[DFT-PBEsol] Cu3Au-type TiZn3: volume = 14.3 Å³/atom [measured: volume = 15.20 Å³/atom (diffraction)]
[SevenNet-0 (machine-learned potential)] β-Cu2HgI4: volume = 34.5 Å³/atom [measured: volume = 32.45 Å³/atom (diffraction)]
[DFT-PBE] silver cobalt aluminum oxide AgCoAlO3 [Imm2] (remark: not the ground state): volume = 11.4 Å³/atom
[DFT-PBEsol] ordered Cd0.5Zn0.5S [P3m1]: volume = 21.8 Å³/atom
[DFT-PBEsol] ordered Sc0.6In0.4N [C2/m]: volume = 11.7 Å³/atom
[MACE-MPA-0 (machine-learned potential)] ordered Sc0.5Al0.5N [I4_1/amd]: volume = 10.0 Å³/atom
[PET-OMAD-S (machine-learned potential)] ordered In0.5Ga0.5P [P3m1]: volume = 22.8 Å³/atom
[r2SCAN+D3(BJ)] ordered Cd0.25Zn0.75O [Amm2]: volume = 13.3 Å³/atom
[PET-OMat-S+D3(BJ) (machine-learned potential)] skippenite (Bi2Se2Te): volume = 30.1 Å³/atom [measured: volume = 29.43 Å³/atom (diffraction)]
[DFT-PBE] hcp Mn [P6_3/mmc]: volume = 10.7 Å³/atom [measured: Mn (I-43m): volume = 12.21 Å³/atom (298 K, diffraction)]
[DFT-PBE] Ba4ZnCd3O4Se4 [Pm]: volume = 24.7 Å³/atom
[DFT-PBEsol] ordered ZnTe0.25S0.75 [P-43m]: volume = 21.3 Å³/atom